Calculated properties

Within PET-OMAD-S+D3(BJ) (machine-learned potential), NaCaAs (P4/nmm) (remark: doubtful: the cell is unstable against strain in DFT) is found to have an elastic constant C11 of 41.49 GPa, an elastic constant C12 of 5.84 GPa, an elastic constant C13 of 23.15 GPa, an elastic constant C33 of 49.06 GPa and an elastic constant C44 of -1.17 GPa.
SrZn2N2 (P-3m1) was studied in TASK, where its calculated smallest direct gap equals 1.558 eV. As measured, it has a band gap of 1.6 eV (powder).
Within DFT (PBEsol), hexagonal CdS (under an applied pressure of 3 GPa) (remark: doubtful) is found to have a mean linear thermal expansion coefficient at 300 K of -0.056 10⁻⁶/K. In the lab, CdS (P63mc) at ambient pressure shows a linear thermal expansion coefficient of 4.2 10⁻⁶/K (300 to 343 K).
kotulskite (PdTe) (P63/mmc) (at 3 GPa) was studied in rev-vdW-DF2 (remark: without LO-TO splitting), where its top optical phonon equals 178 cm-1.
Within HSEsol, AlSb (under an applied pressure of 2 GPa) is found to have a calculated smallest direct gap of 2.605 eV. In experiments on AlSb (F-43m) at ambient pressure, the smallest direct gap is 2.22 eV (300 K).
Within Stillinger-Weber (force field), ZnTe ((001) biaxial strain, ε = +1.5%) is found to have a volume of 28.8 Å³/atom. When unstrained ZnTe (F-43m) is measured, the volume is 28.22 Å³/atom (diffraction).
Within PET-OMAD-S (machine-learned potential), AlInP2 (P-4m2) is found to have a volume of 22.8 Å³/atom.
Within DFT (PBEsol), BeCdSSe (P3m1) (-2.25% (0001) biaxial strain, out-of-plane dimension fixed) is found to have a mean electron mass of 0.15 m_e.
Within DFT (PBEsol), half-Heusler LiZnAs ((001) biaxial strain, ε = -3%) (remark: without LO-TO splitting) is found to have a top optical phonon of 361 cm-1.
L12 ZrIr3 (Pm-3m) was studied in DFT (r2SCAN), where its elastic Debye temperature equals 403.3 K.
Within optB88-vdW, MoSiC2 (P-4m2) (remark: doubtful: it includes the strain energy of another functional's geometry) is found to have an energy of formation of 0.21 eV/atom.
Within PBE+D3, Al2PSb (P-4m2) (under an applied pressure of 2 GPa) is found to have a hole mass (harmonic mean over directions) of 0.246 m_e.
CsAu (Pm-3m) ((001) biaxial strain, ε = -0.5%) was studied in rSCAN, where its energy relative to the unstrained cell equals 0.167 meV/atom and its mean in-plane stress, positive in tension equals -0.116 GPa.
Within PET-MAD-S 1.6 (machine-learned potential), MgCNi3 (Pm-3m) ((001) biaxial strain, ε = +1%) is found to have a volume of 11.0 Å³/atom.
Within DFT-LDA, TaNbC2 (P-3m1) is found to have an energy of formation of -0.28 eV/atom.
hcp Os was studied in DFT (r2SCAN), where its volume equals 13.9 Å³/atom. As measured, Os (P63/mmc) has a volume of 13.99 Å³/atom (diffraction).
delafossite YCuO2 (R-3m) was studied in PET-OMAD-S (machine-learned potential), where its elastic constant C44 equals 36.03 GPa and its Poisson's ratio (Hill average) equals 0.309.
Within DFT (PBEsol), TiNbC2 (I4_1/amd) is found to have a density of states within about 0.2 eV of the Fermi level of 0.286 states/eV per atom, a shear modulus (Hill average) of 220.8 GPa, a Young's modulus (Hill average) of 530.8 GPa, an elastic constant C11 of 667.4 GPa, an elastic constant C12 of 111.4 GPa and an elastic constant C13 of 116.1 GPa.
Within DFT-LDA, alpha-CsCl (Pm-3m) (under an applied pressure of 6 GPa) (remark: without LO-TO splitting) is found to have a top optical phonon of 164 cm-1. Experimentally, CsCl (Pm-3m) has a highest zone-centre phonon of 101 cm⁻¹ (film, far-infrared transmission).
antifluorite Rb2Se (Fm-3m) (-1.5% biaxial strain in the (001) plane) was studied in revTPSS, where its calculated smallest direct gap equals 2.490 eV.
Ga2AlN3 (I-4m2) was studied in HSE06@PBE, where its calculated smallest direct gap equals 3.761 eV. As measured, Ga2AlN3 (alloy, P63mc) has a band gap of 4.09 eV (film, photoluminescence peak).
Mg2H3F (Imma) was studied in DFT (PBE), where its volume equals 10.6 Å³/atom.
Within GW (G₀W₀@PBE), wurtzite BP (P63mc) (+1.6% biaxial strain in the (11-20) plane) is found to have a calculated band gap of 1.66 eV. Experiment gives unstrained BP (zinc blende, F-43m) a band gap of 2.0 eV.
Within r2SCAN+D3(BJ), AlN (+3% [1-100] uniaxial strain, lateral dimensions fixed) is found to have a hole mass (harmonic mean over directions) of 0.681 m_e.
Within optB88-vdW, GaAlN2 (R3m) is found to have a volume of 11.2 Å³/atom.
fluorite-type HgF2 was studied in DFT-LDA, where its Poisson's ratio (Hill average) equals 0.425, its longitudinal speed of sound in a polycrystal equals 3.861 km/s, its transverse speed of sound in a polycrystal equals 1.395 km/s and its elastic Debye temperature equals 197.8 K.
Within PET-OMAD-S (machine-learned potential), rhombohedral NaN3 is found to have a lowest optical phonon at the zone centre (negative if imaginary) of 118.8 cm⁻¹.
Within DFT (PBEsol), Ta3Ni (Pm-3m) (at the lattice parameters of Mo3Ni) is found to have a net moment of 0.00 μB/atom.
Within PET-MAD-S 1.6 (machine-learned potential), Be (P63/mmc) is found to have a volume of 8.0 Å³/atom. In experiments on it, the volume is 8.11 Å³/atom (diffraction).
Ta3MoC2 (P3m1) was studied in RPBE, where its volume equals 13.8 Å³/atom.
cubic BAs (F-43m) (+2.4% uniaxial strain along [111]) was studied in HSE06@PBE, where its calculated band gap equals 1.75 eV. In the lab, unstrained BAs (F-43m) shows a band gap of 1.8 eV (approximate value).
Within DFT (PBEsol), MgGeN2 (I-42d) (remark: without LO-TO splitting) is found to have a top optical phonon of 736 cm-1.